At the r2SCAN level, YH3 (Fm-3m) (-2.4% biaxial strain in the (001) plane) shows a volume of 9 Å³/atom. When unstrained YH3 (P-3c1) is measured, the volume is 9.57 Å³/atom (diffraction).